Benchmark for C16H14CdN6S4 (P-1)

### Volume
| source | value | notes |
|---|---|---|
| r2SCAN+rVV10 | 12.27 Å³/atom | calculated |
| experiment | 12.82 Å³/atom | 293 K, diffraction |